Cu3Zn2Al (P4/mmm) by PW91 => calculated energy gap 0.0 eV
ordered Al₀.₇₅Ga₀.₂₅As (P4̄3m), +1.5% equibiaxial strain in (111) by GW (G₀W₀@PBE) => calculated energy gap 1.5 eV; vs experiment: unstrained Al0.75Ga0.25As (alloy, F-43m): band gap 2.0 eV (300 K, indirect, Schottky barrier photoresponse)
Al₂S₃ (C2/m) by HSE06@PBE => calculated energy gap 2.7 eV; vs experiment: Al2S3 (P61): band gap 4.1 eV
ordered Cr₂S₁.₅Se₁.₅ (R3) by GGA-PBE => calculated energy gap 0.3 eV
W₂Mo₂Se₇Te (P3m1) by HSEsol => calculated energy gap 1.0 eV
LuInGa₂O₆ (P3̄m1), lattice fixed to that of ScInGa₂O₆ by HSE => calculated energy gap 3.9 eV
Zn8S7Se (Pm), +1.5% uniaxial strain along [010] by GLLB-SC => calculated energy gap 3.2 eV
zinc-blende CdS (F-43m), +0.75% biaxial strain in the (110) plane by GLLB-SC => calculated energy gap 2.3 eV; vs experiment: unstrained CdS (F-43m): band gap 2.5 eV